Calculated properties

Sc₂HfCu (P4/mmm, #123), +1% strain applied along the [001] axis / BEEF-vdW (remark: without LO-TO splitting) / highest-frequency Γ mode without LO–TO splitting 178 cm-1
CaScCo₂Pb₂ (P-3m1, #164) / r²SCAN / V/N 20.9 Å³ per atom
ScMn5 (F-43m) / PET-OMat-S (machine-learned potential) (remark: not the ground state) / lowest zone-center optical phonon frequency (negative if imaginary) 141.1 cm-1
Ba₄Cu₂AsP (P2/m, #10) / GGA-PBEsol / elastic Debye temperature θ_D 164.3 K
ScGe₂ (Cmcm, #63), under biaxial strain of +2% in the (001) plane / GGA-PBEsol (remark: without LO-TO splitting) / highest-frequency Γ mode without LO–TO splitting 267 cm-1
Sc₂SbS (R3m, #160) / r²SCAN / mean density of states in a window of roughly ±0.2 eV centred on E_F 0.641 states/eV per atom / average electron speed at the Fermi level 2.904 10⁵ m/s / direction-averaged Drude plasma frequency 2.860 eV / intraband plasma energy for polarisation parallel to the basal plane 3.228 eV / Drude plasma frequency for light polarized along c 1.922 eV / directionally averaged resistivity–mean free path product 19.42 10⁻¹⁶ Ω m²
IrRh3 (Pm-3m) / vdW-DF3-opt1 / E_form -0.01 eV/atom
Pb₃CdSnS₅ (R3m, #160), -1% strain applied along the [0001] axis / r²SCAN (remark: without LO-TO splitting) / highest-frequency Γ mode without LO–TO splitting 247 cm-1
BeCdHgSe3 (P3m1), on the lattice of BeCdHgS3 / HSE06 / calculated minimum direct band gap 1.549 eV
Lu₂TeH₄ (R-3m, #166) / MACE-MPA-0 (machine-learned potential) / Hill-averaged shear modulus G_H 55.23 GPa / E_Hill 134.3 GPa / c11 149.5 GPa / c12 32.33 GPa / c13 40.44 GPa / c33 190.9 GPa
AlN (F-43m) / WC / V/N 10.5 Å³ per atom; vs experimental value: AlN (P63mc): volume 10.43 Å³/atom (diffraction)
Na2NiZnO4 (P2/m), -1.2% uniaxial strain along [100] / HISS / E_strain 1.071 meV/atom / uniaxial normal stress (compression negative) -2.776 GPa
YInSb₂S₈ (C2/m, #12) / r2SCAN+D3(BJ) / average distance d_avg from In to the 6 nearest atoms 2.644 angstrom / average distance d_avg from Y to the 6 nearest atoms 2.712 angstrom
MgTi₂O₄ (Cmcm, #63) / HSE06 / E_form -2.89 eV/atom
Te₂Se (P6₃mc, #186) / rVV10 (remark: without LO-TO splitting) / highest-frequency Γ mode without LO–TO splitting 180 cm-1
SnSi₆C (P3m1, #156), under 15 GPa / LDA / V/N 16.3 Å³ per atom